At the the study of a defect (r2SCAN, against HSE06's band edges) level, H_i in tetragonal BeSiP2 (I-42d) shows a ΔH_f of the defect at E_F = E_VBM + E_g/2 in its most favorable growth limit of 1.87 eV.
At the HSE06 level, monoclinic K2TaNiSe4 (C2/c) (carriers: holes) (remark: without spin-orbit coupling) shows a smallest principal hole effective mass (HSE06) of 1.29 m0, a HSE06 hole effective mass along the heaviest direction of 33.54 m0, an assured m*_DOS,h (HSE06) of 5.12 m0, a hole Fermi surface complexity factor (HSE06) of 1.7, an assured N_v*K* for holes (HSE06) of 1.7 and a minimum vertical separation between the two highest valence bands near the VBM (HSE06) of 0.01 eV.
According to r2SCAN, Sr3(BO3)2 (R-3c) has an average volume per atom of 13 Å³/atom. Experiment gives it a volume of 13.48 Å³/atom (diffraction).
At the HSE06, as a correction to r2SCAN level, a (001) slab of orthorhombic CdInBr3 (Pnma) shows an electron affinity χ calculated with HSE06 of 3.27 eV and a HSE06 E_vac − E_VBM at the most stable surface of 6.13 eV.
According to r2SCAN, monoclinic CdIn4Sb4Se (Cm) has a D_calc of 5.56 g/cm^3, an energy above the lowest-energy combination of other phases of 26 meV atom⁻¹ and an atomization energy per atom of 2.66 eV per atom.
According to r2SCAN, tetragonal BaAgIn2Sn (I4mm) has a bulk elastic modulus of 46 GPa.
According to HSE06, Cd4TeSe2S (I-42m) has a calculated band gap of 1.5 eV.
At the r2SCAN level, monoclinic yttrium metaphosphate (YP3O9) (Cc) shows a D_calc of 2.82 g/cm^3, an energy above the lowest-energy combination of other phases of 12 meV atom⁻¹ and an atomization energy per atom of 5.79 eV per atom.